Simulation summary

- Pu3ScLi4Se8 [R-3m]: DFT (r2SCAN) local magnetic moment on Sc 0.04 μB, local magnetic moment on Pu 4.81 μB
- Zn3Ni2Co [Cmmm]: DFT (r2SCAN) minimum nickel–zinc bond distance d_min 2.47 angstrom, minimum cobalt–zinc bond distance d_min 2.52 angstrom
- Pt2NiMg3 [Cmmm]: DFT (r2SCAN) Drude plasma frequency 6.20 eV, RMS Fermi velocity 9.85 ×10⁵ m/s, product of resistivity and mean free path 13.0 ×10⁻¹⁶ Ω m², minimum unscreened plasma frequency 5.64 eV, Drude plasma energy (maximum over directions) 7.01 eV, ρλ product along the best axis 10.0 ×10⁻¹⁶ Ω m²
- Ag2BaTe2 [Pnma]: r2SCAN+rVV10 band-gap shift per unit pressure 14.3 meV/GPa, calculated band gap volume deformation potential -0.66 eV, calculated direct-gap volume deformation potential aV -0.66 eV, inverse volume compressibility 46.0 GPa
- GaIn2CeI6 [R3]: r2SCAN+U Ce-projected spin moment magnitude from a calculation with spin-orbit coupling 1.02 μB, total spin mag. moment incl. SO coupling 0.99 μB per formula unit
- Fe9V2Zr [R-3m]: DFT (r2SCAN) D(EF) 0.50 per eV per atom
- SnCaLi2F8 [I-4]: DFT (r2SCAN) formation energy per atom -3.26 eV per atom
- Cu3PdLa2Sb4 [P-4m2]: DFT (r2SCAN) formation energy per atom -0.68 eV per atom
- L12 CdPt3: DFT (r2SCAN) mean Bader charge on platinum atoms -0.26 e, mean Bader charge on cadmium atoms 0.78 e
- ZnAuLa [Pnma]: DFT (r2SCAN) atomic volume 22.8 Å3/atom
- Cu3P4O14 [P-1]: DFT (r2SCAN) C44 43.3 GPa, C55 50.5 GPa, C66 31.2 GPa, C14 -0.6 GPa, C15 -27.4 GPa, C16 -3.8 GPa
- Ga5Fe2Zr4 [P2/m]: DFT (r2SCAN) D(EF) 0.47 per eV per atom
- TaAu3Se4 [P-43m]: r2SCAN+rVV10 compression modulus 35 GPa
- InLa2N [Cmcm]: DFT (r2SCAN) C11 110 GPa, C12 38.0 GPa, C13 46.5 GPa, C22 126 GPa, C23 45.4 GPa, C33 141 GPa
- MgRh6Ga5 [Immm]: DFT (r2SCAN) unscreened free-carrier plasma energy ħω_p 4.37 eV, minimum unscreened ħω_p over polarizations 4.08 eV, energy of the lowest plasmon mode 19.47 eV, solar absorptance at zero transmittance 48 %, visible transmittance T_vis at a film thickness of 10 nm 27 %, bandwidth of hyperbolic dispersion 0.00 eV
- Li2Ca [Fd-3m]: DFT (r2SCAN) C11 19.7 GPa, C12 13.7 GPa, C44 4.5 GPa
- NiAg2K3Cl8 [P-3m1]: r2SCAN+U+rVV10 atomic volume 26.2 Å3/atom
- Al5Ru6Cr [Cmmm]: DFT (r2SCAN) ρλ figure of merit along the worst transport axis 15.1 ×10⁻¹⁶ Ω m²
- GdSeCl [Pmmn]: r2SCAN+rVV10 in-plane electron effective mass 4.5 m_0, density-of-states mass of conduction electrons 9.2 m_0, conduction band effective density of states Nc at 300 K 7e+20 cm^-3, separation between the lowest conduction band and the next one of the same spin 0.00 eV, effective mass of holes 0.79 m_0, hole eff. mass (in-plane) 0.53 m_0
- Ca4Ni2Zn3 [C2/m]: DFT (r2SCAN) color coordinate L* 79, CIELAB a* 4, b* value 0.00, C*ab 4
- CuNi4Zr [F-43m]: DFT (r2SCAN) reflectance at a wavelength of 450 nm 52 %, reflectance at a wavelength of 550 nm 60 %, reflectance at a wavelength of 633 nm 69 %, reflectance at a wavelength of 650 nm 69 %
- AlRh6Sc5 [Immm]: DFT (r2SCAN) wavelength of the dip in reflectivity 430 nm, reflectivity at the dip 31 %
- C17H16Br2N2O2Zn [P-1]: r2SCAN+rVV10 mean Bader charge on nitrogen atoms -1.21 e, mean Bader charge on hydrogen atoms 0.07 e, mean Bader charge on zinc atoms 1.33 e, mean Bader charge on carbon atoms 0.16 e, mean Bader charge on oxygen atoms -1.26 e, mean Bader charge on bromine atoms -0.11 e
- Sr2LiNTe [P4/mmm]: DFT (r2SCAN) calculated SOC-corrected minimum direct gap 0.39 eV
- C2H7CoO8P [P21/c]: r2SCAN+U+rVV10 atomic volume 8.3 Å3/atom [experiment: volume 8.55 Å³/atom (130 K, diffraction)]
- Au2GeSb [Pmmn]: DFT (r2SCAN) absorptive part of the interband relative permittivity at 3 eV 9.5, absorptive part of the interband relative permittivity at 5 eV 6.1
- MnTi(PO4)2 [P21/m]: r2SCAN+U C46 -3.9 GPa
- NiBaTeO6 [P312]: hybrid DFT (HSE06) calculated Eg 3.16 eV
- C15H16Br2Cl2O4V [P2/c]: r2SCAN+rVV10 calculated Eg 2.04 eV
- IrCoSrAs2 [I-4m2]: DFT (r2SCAN) modulus of rigidity 32.0 GPa, E 84.4 GPa, Poisson's ratio 0.32, density 8.32 g/cm3, inverse volume compressibility 75.9 GPa, universal anisotropy factor AU 0.66
- GaRh2Sr2 [C2/c]: DFT (r2SCAN) Drude plasma frequency 2.95 eV, RMS Fermi velocity 4.49 ×10⁵ m/s, product of resistivity and mean free path 27.1 ×10⁻¹⁶ Ω m², minimum unscreened plasma frequency 2.72 eV, Drude plasma energy (maximum over directions) 3.29 eV, ρλ product along the best axis 22.4 ×10⁻¹⁶ Ω m²
- Sn2ScY2 [P4/mbm]: DFT (r2SCAN) net magnetic moment μ 0.07 μB per atom